Calculated properties

PET-OMAD-S (machine-learned potential) run on BiCuSeO (space group P4/nmm) finished: κ_l,avg (300 K) = 1.502 W/(m·K), lattice thermal conductivity perpendicular to the c axis at 300 K = 1.955 W/(m·K), κ_L along the c axis at 300 K = 0.598 W/(m·K), κ_l,avg (300 K, no isotope scattering) = 1.504 W/(m·K) [measured: thermal conductivity 0.9 W/(m K) (298 K, lattice part), thermal conductivity 0.6 W/(m K) (polycrystal, 298 K, lattice part, undoped), thermal conductivity 0.9 W/(m K) (298 K, undoped, total)]
PET-OMAD-S (machine-learned potential) run on GaAl2N3 (space group P3m1), at 4.5 GPa finished: κ_l,avg (300 K) = 145.2 W/(m·K), lattice thermal conductivity perpendicular to the c axis at 300 K = 171.3 W/(m·K), κ_L along the c axis at 300 K = 93.05 W/(m·K), κ_l,avg (300 K, no isotope scattering) = 153.5 W/(m·K)
PET-OMat-S (machine-learned potential) run on MgCd2S3 (space group Immm), +3% shear deformation between [010] and [001] finished: κ_l,avg (300 K) = 1.847 W/(m·K), κ_l,avg (300 K, no isotope scattering) = 1.853 W/(m·K)
DFT-PBEsol run on 3C-SiC (space group F-43m) finished: κ_l,avg (300 K) = 476.6 W/(m·K), κ_l,avg (300 K, no isotope scattering) = 556.1 W/(m·K) [measured: thermal conductivity 4.9 W/(cm K), or 490 W/(m K) (β)]
DFT-r2SCAN run on ZnSiN2 (space group I-42d) finished: κ_l,avg (300 K) = 53.67 W/(m·K), lattice thermal conductivity perpendicular to the c axis at 300 K = 52.05 W/(m·K), κ_L along the c axis at 300 K = 56.90 W/(m·K), κ_l,avg (300 K, no isotope scattering) = 56.39 W/(m·K)
PET-OMat-S (machine-learned potential) run on CaAl2Si2-type BaCd2As2 (space group P-3m1) finished: κ_l,avg (300 K) = 2.248 W/(m·K), lattice thermal conductivity perpendicular to the c axis at 300 K = 2.415 W/(m·K), κ_L along the c axis at 300 K = 1.914 W/(m·K), κ_l,avg (300 K, no isotope scattering) = 2.261 W/(m·K) [measured: thermal conductivity 2.83 W/(m K) (polycrystal, 295 K, laser flash), thermal conductivity 2.8 W/(m K) (polycrystal, 300 K, less the electrons' part)]
PET-MAD-S 1.6+D3(BJ) (machine-learned potential) run on tetragonal ZrO2, -1% axial strain in the [001] direction finished: κ_l,avg (300 K) = 6.346 W/(m·K), lattice thermal conductivity perpendicular to the c axis at 300 K = 7.163 W/(m·K), κ_L along the c axis at 300 K = 4.711 W/(m·K), κ_l,avg (300 K, no isotope scattering) = 6.375 W/(m·K) [measured: unstrained ZrO2 (tetragonal, P42/nmc): thermal conductivity 3 W/(m K) (ceramic, yttria-stabilised (Y-TZP)), thermal conductivity 2.5 W/(m K) (ceramic, 293 K, Y2O3-stabilised (Y-TZP))]
DFT-r2SCAN run on CdHg2Zn2Te5 (space group R3m) (remark: doubtful) finished: κ_l,avg (300 K) = 1.490 W/(m·K), lattice thermal conductivity perpendicular to the c axis at 300 K = 1.779 W/(m·K), κ_L along the c axis at 300 K = 0.911 W/(m·K), κ_l,avg (300 K, no isotope scattering) = 1.501 W/(m·K)
DFT-PBEsol run on zinc-blende GaN (space group F-43m), at 8 GPa finished: κ_l,avg (300 K) = 252.4 W/(m·K), κ_l,avg (300 K, no isotope scattering) = 338.4 W/(m·K) [measured: GaN (P63mc) at ambient pressure: thermal conductivity 230 W/(m K) (bulk)]
DFT-r2SCAN run on SrBrCl (space group P4/mmm), 2/2 superlattice finished: κ_l,avg (300 K) = 1.476 W/(m·K), lattice thermal conductivity perpendicular to the c axis at 300 K = 1.584 W/(m·K), κ_L along the c axis at 300 K = 1.259 W/(m·K), κ_l,avg (300 K, no isotope scattering) = 1.478 W/(m·K)
DFT-PBEsol run on CdHgTe2 (space group P-4m2), 2/2 superlattice finished: κ_l,avg (300 K) = 1.909 W/(m·K), lattice thermal conductivity perpendicular to the c axis at 300 K = 2.037 W/(m·K), κ_l,avg (300 K, no isotope scattering) = 1.918 W/(m·K)
PET-OMAD-S+D3(BJ) (machine-learned potential) run on Al2CO (space group R-3m), at 6 GPa finished: κ_l,avg (300 K) = 25.43 W/(m·K), lattice thermal conductivity perpendicular to the c axis at 300 K = 27.69 W/(m·K), κ_L along the c axis at 300 K = 20.91 W/(m·K), κ_l,avg (300 K, no isotope scattering) = 25.47 W/(m·K)
PET-OMat-S (machine-learned potential) run on MgZn3O4 (space group R-3m) finished: κ_l,avg (300 K) = 4.064 W/(m·K), lattice thermal conductivity perpendicular to the c axis at 300 K = 4.635 W/(m·K), κ_L along the c axis at 300 K = 2.921 W/(m·K), κ_l,avg (300 K, no isotope scattering) = 4.103 W/(m·K)
PET-OMAD-S (machine-learned potential) run on Na3LaO3 (space group Pm-3m) finished: κ_l,avg (300 K) = 3.883 W/(m·K), κ_l,avg (300 K, no isotope scattering) = 3.884 W/(m·K)
PET-OMAD-S (machine-learned potential) run on LaTaO4 (space group C2/c) finished: κ_l,avg (300 K) = 2.183 W/(m·K), κ_l,avg (300 K, no isotope scattering) = 2.184 W/(m·K)
DFT-r2SCAN run on zinc-blende ZnSe (space group F-43m), -0.5% uniaxial strain along [110] finished: κ_l,avg (300 K) = 18.29 W/(m·K), κ_l,avg (300 K, no isotope scattering) = 19.43 W/(m·K) [measured: unstrained ZnSe (F-43m): thermal conductivity 19 W/(m K) (300 K)]
DFT-PBEsol run on fluorite CdF2 (space group Fm-3m) (remark: doubtful: two programs disagree under PBEsol) finished: κ_l,avg (300 K) = 3.748 W/(m·K), κ_l,avg (300 K, no isotope scattering) = 3.756 W/(m·K) [measured: thermal conductivity 4.3 W/(m K) (300 K)]
PET-OMAD-S (machine-learned potential) run on MgAlGaO4 (space group Imma) finished: κ_l,avg (300 K) = 35.46 W/(m·K), κ_l,avg (300 K, no isotope scattering) = 36.27 W/(m·K)
PET-OMAD-S (machine-learned potential) run on Mg3Zn2O5 (space group R-3m), (0001)-plane biaxial strain: -1.6% finished: κ_l,avg (300 K) = 10.64 W/(m·K), lattice thermal conductivity perpendicular to the c axis at 300 K = 12.33 W/(m·K), κ_L along the c axis at 300 K = 7.255 W/(m·K), κ_l,avg (300 K, no isotope scattering) = 10.96 W/(m·K)
PET-OMat-S (machine-learned potential) run on MgZnSe2 (space group R3m), (0001)-plane biaxial strain: -3% finished: κ_l,avg (300 K) = 12.68 W/(m·K), lattice thermal conductivity perpendicular to the c axis at 300 K = 12.84 W/(m·K), κ_L along the c axis at 300 K = 12.35 W/(m·K), κ_l,avg (300 K, no isotope scattering) = 13.32 W/(m·K)
DFT-r2SCAN run on ZnTe finished: κ_l,avg (300 K) = 20.47 W/(m·K), κ_l,avg (300 K, no isotope scattering) = 21.53 W/(m·K) [measured: thermal conductivity 18 W/(m K) (300 K)]
DFT-PBEsol run on ScMgAlO4 (space group R3m) (remark: doubtful: two programs disagree under PBEsol) finished: κ_l,avg (300 K) = 19.56 W/(m·K), κ_L along the c axis at 300 K = 14.50 W/(m·K), κ_l,avg (300 K, no isotope scattering) = 19.66 W/(m·K) [measured: ScMgAlO4 (R-3m): thermal conductivity 4.2 W/(m K) (295 K, laser flash); ScMgAlO4 (R-3m): thermal conductivity 6.2 W/(m K) (295 K, dc heated bar)]
DFT-r2SCAN run on Li3LaP2 (space group P-3m1) finished: κ_l,avg (300 K) = 3.826 W/(m·K), lattice thermal conductivity perpendicular to the c axis at 300 K = 3.854 W/(m·K), κ_L along the c axis at 300 K = 3.770 W/(m·K), κ_l,avg (300 K, no isotope scattering) = 3.855 W/(m·K)
PET-OMat-S+D3(BJ) (machine-learned potential) run on MgGa2SiP4 (space group I-42m) finished: κ_l,avg (300 K) = 24.66 W/(m·K), lattice thermal conductivity perpendicular to the c axis at 300 K = 26.12 W/(m·K), κ_L along the c axis at 300 K = 21.73 W/(m·K), κ_l,avg (300 K, no isotope scattering) = 25.19 W/(m·K)
PET-MAD-S 1.6 (machine-learned potential) run on B4P3Sb (space group Amm2), +0.75% axial strain in the [001] direction finished: κ_l,avg (300 K) = 162.5 W/(m·K), κ_l,avg (300 K, no isotope scattering) = 184.2 W/(m·K)
PET-OMat-S+D3(BJ) (machine-learned potential) run on B7N5P2 (space group I-4m2), at 5 GPa finished: κ_l,avg (300 K) = 185.4 W/(m·K), lattice thermal conductivity perpendicular to the c axis at 300 K = 232.3 W/(m·K), κ_l,avg (300 K, no isotope scattering) = 212.0 W/(m·K)
DFT-PBEsol run on α-GeTe (space group R3m), (0001)-plane biaxial strain: +1% (remark: doubtful: two programs disagree under PBEsol) finished: κ_l,avg (300 K) = 3.772 W/(m·K), lattice thermal conductivity perpendicular to the c axis at 300 K = 4.092 W/(m·K), κ_l,avg (300 K, no isotope scattering) = 3.862 W/(m·K) [measured: GeTe (rhombohedral, R3m): thermal conductivity 3.37 W/(m K) (polycrystal, 7.8e+20 carriers per cm³, 298 K, lattice part); unstrained GeTe (R3m): thermal conductivity 8 W/(m K) (300 K)]
PET-OMat-S (machine-learned potential) run on B4AsP3 (space group P-43m) finished: κ_l,avg (300 K) = 284.4 W/(m·K), κ_l,avg (300 K, no isotope scattering) = 299.6 W/(m·K)
PET-MAD-S 1.6+D3(BJ) (machine-learned potential) run on 1T-SnSe2 (space group P-3m1), at 1 GPa finished: κ_l,avg (300 K) = 5.899 W/(m·K), lattice thermal conductivity perpendicular to the c axis at 300 K = 7.977 W/(m·K), κ_L along the c axis at 300 K = 1.745 W/(m·K), κ_l,avg (300 K, no isotope scattering) = 6.013 W/(m·K) [measured: SnSe2 (P-3m1) at ambient pressure: thermal conductivity 6.9 W/(m K) (single crystal, in the basal plane, 300 K, laser flash), thermal conductivity 0.9 W/(m K) (single crystal, along c, 300 K, laser flash)]
PET-OMAD-S (machine-learned potential) run on Mg4SSe3 (space group Pm-3m), at 6 GPa finished: κ_l,avg (300 K) = 15.63 W/(m·K), κ_l,avg (300 K, no isotope scattering) = 16.20 W/(m·K)
DFT-r2SCAN run on rock-salt BaTe (space group Fm-3m) finished: κ_l,avg (300 K) = 8.615 W/(m·K), κ_l,avg (300 K, no isotope scattering) = 8.923 W/(m·K)
PET-MAD-S 1.6 (machine-learned potential) run on Al2PSb (space group I-42d) finished: κ_l,avg (300 K) = 25.61 W/(m·K), lattice thermal conductivity perpendicular to the c axis at 300 K = 26.27 W/(m·K), κ_L along the c axis at 300 K = 24.28 W/(m·K), κ_l,avg (300 K, no isotope scattering) = 25.92 W/(m·K)